Computed values

crystal; symmetry; case; experiment; functional; remark; result
rock-salt CeTe; -; -; ordered moment = 0.3 μB (for Ce); GGA-PBE; -; "N(E) within ~0.2 eV of E_F 3.856 states/eV per atom; degree of spin polarisation around E_F 76.43 %; largest on-site spin moment 0.866 μ_B"
Rb2FCl; P4/mbm; -; -; LDA+SOC; -; theoretical electronic band gap 3.95 eV
triclinic Se2S7; #1; -; -; PBE+D3(BJ); doubtful: the cell and its end members may not have kept one structure; mixing enthalpy (reference states: Se and S, both in space group P3221) 18.29 meV per atom
rhombohedral ScGeSbTe4; #160; 2D sheet, 1 layer; -; rev-vdW-DF2; doubtful; conduction band minimum below the vacuum level 4.62 eV